Calculated properties

When ilmenite-type ZnTiO3 in R-3 is calculated with LAK (remark: doubtful: it includes the strain energy of another functional's geometry), the energy relative to the C2/m phase is -94.33 meV/atom. We ran DFT (PBEsol) on La2Au2GeIn in P3m1, trigonal (uniaxially strained by +2% along [1-100]) and found that its calculated bandgap is 0.00 eV. We ran SCAN on SnGe2O6 in C222, orthorhombic (in the unit cell of SnSi2O6) and found that its electron effective mass is 0.42 m_e. When CaPbF4 in P4/nmm is calculated with PBE+D3(BJ), the formation energy per atom is -2.99 eV/atom. We ran BLYP on β-Si3N4 (initial symmetry P63/m) and found that its volume per atom is 11.0 A^3/atom. Experiment gives Si3N4 (P63/m) a volume of 10.40 Å³/atom (295 K, diffraction). We ran DFT (PBEsol) on CaInAs in P3m1 and found that its formation energy per atom is -0.66 eV/atom. When alpha-GeS (+2.4% (100) biaxial strain) is calculated with DFT-LDA, the lowest zone-centre optic mode frequency (negative when imaginary) is 51.76 1/cm. We ran DFT (PBEsol) on Zn7S6Se in Imm2, orthorhombic and found that its orientationally averaged effective hole mass (harmonic average) is 0.397 m_e. We ran rVV10 on Ti2HfSr3O9 in P4/mmm, tetragonal and found that its calculated bandgap is 1.72 eV. When MoTiS4 in P-6m2, hexagonal is calculated with GFN1-xTB (tight binding) (remark: doubtful: it relaxed to a cell whose proportions differ from the given one's by over 8%), the isotropic shear modulus μ (Hill approximation) is 18.72 GPa, the aggregate Young's modulus Y (VRH) is 50.37 GPa, the C11 is 139.1 GPa, the C12 is 49.68 GPa and the C13 is 15.11 GPa. We ran DFT (PBE) on In2CdMg2SiO8 in Cm, monoclinic (+0.8% (001) biaxial strain) and found that its calculated bandgap is 1.38 eV. When Y2Mg3As4 in P-43m, cubic (+0.75% (001) biaxial strain) is calculated with DFT (PBE), the electron effective mass is 0.44 m_e. When ordered In0.75Al0.25Sb0.75As0.25 in Pm, monoclinic (uniaxially strained by +3.6% along [010]) is calculated with DFT (PBE), the volume per atom is 33.4 A^3/atom. We ran DFT-LDA on InMo3Te3 in P63/m, hexagonal and found that its lowest zone-centre optic mode frequency (negative when imaginary) is 40.11 1/cm. We ran DFT (PBEsol) on a nanosheet of In2BaTe4 and found that its ionization energy is 5.67 eV. When CoNa5SO2 in P4/mmm, tetragonal (-0.5% (001) biaxial strain) is calculated with DFT (PBE), the magnetization M is 0.22 μB per atom.